At the r2SCAN+rVV10 level, Zr2Sn2PtSe10 (space group P3m1) shows a formation enthalpy of -0.89 eV/atom.
At the PBEsol level, Mg3LaSc2 (space group P4/mmm) shows a formation enthalpy of -0.04 eV/atom.
According to PBEsol, PdAg2CuSn2 (space group Immm) has a formation enthalpy of -0.12 eV/atom.
According to SevenNet-l3i5 (machine-learned potential), Ga6NP4As (space group P3m1) has a formation enthalpy of -0.29 eV/atom.
According to PET-OMat-S (machine-learned potential), ZrPdAuIn (space group F-43m) has a formation enthalpy of -0.58 eV/atom.
At the rev-vdW-DF2 level, VPt2Te6 (space group P-3m1) shows a formation enthalpy of -0.33 eV/atom.
Measurements on ScAs (NaCl structure, Fm-3m) find a formation enthalpy of -65.2 kcal/mol. According to LDA, ScAs (space group P63/mmc) (remark: doubtful: it includes the strain energy of another functional's geometry) has a formation enthalpy of -1.34 eV/atom.
At the WC level, Hf3NbFe4 (space group P4/mmm) shows a formation enthalpy of -0.29 eV/atom.
At the SevenNet-l3i5+D3(BJ) (machine-learned potential) level, LuScH2Br4 (space group P-62m) shows a formation enthalpy of -1.59 eV/atom.
According to LDA, Hf4AuZnC2 (space group P-6m2) (remark: doubtful: it includes the strain energy of another functional's geometry) has a formation enthalpy of -0.66 eV/atom.
At the PET-OMat-S (machine-learned potential) level, WRu3 (space group Imm2) shows a formation enthalpy of -0.02 eV/atom.
At the LDA level, Mn2RuGaN (space group P4/mmm) (remark: doubtful: it includes the strain energy of another functional's geometry) shows a formation enthalpy of -0.17 eV/atom.
According to r2SCAN+rVV10, Hf5MnRh4 (space group P4/mmm) has a formation enthalpy of -0.75 eV/atom.
Measurements on YSn2 (Cmcm) find a formation enthalpy of -194.5 kJ/mol (direct isoperibol calorimetry). According to PET-OMat-S (machine-learned potential), YSn2 (space group I41/amd) has a formation enthalpy of -0.37 eV/atom.
Measurements on TaS2 (phase not stated) find a formation enthalpy of -354 kJ/mol, or -1.223 eV/atom (298.15 K). At the RPA@r2SCAN level, 6R-TaS2 (space group R3m) (remark: doubtful: it includes the strain energy of another functional's geometry) shows a formation enthalpy of -1.24 eV/atom.
At the PBE+U level, Ag2Ni3TaO8 (space group R-3m) shows a formation enthalpy of -1.40 eV/atom.
According to PET-OMat-S (machine-learned potential), InGaSb2 (space group P4/mmm) has a formation enthalpy of 0.08 eV/atom.
At the MACE-MPA-0 (machine-learned potential) level, FeV2S6 (space group C2/m) (remark: doubtful: it includes the strain energy of another functional's geometry) shows a formation enthalpy of -0.64 eV/atom.
At the rSCAN level, SrPd2CdAl (space group I-4m2) shows a formation enthalpy of -0.56 eV/atom.
According to r2SCAN, Ni2AuSn4 (space group R-3m) has a formation enthalpy of -0.19 eV/atom.
At the HSE06 level, MnCu5 (space group Cmmm) shows a formation enthalpy of -0.01 eV/atom.
At the rev-vdW-DF2 level, HfSiC2 (space group Pmm2) shows a formation enthalpy of 0.39 eV/atom.
According to PBEsol, MgIr2Ge2 (space group Pmmn) has a formation enthalpy of -0.35 eV/atom.
At the SevenNet-0 (machine-learned potential) level, CsClF6 (space group R-3m) shows a formation enthalpy of -1.24 eV/atom.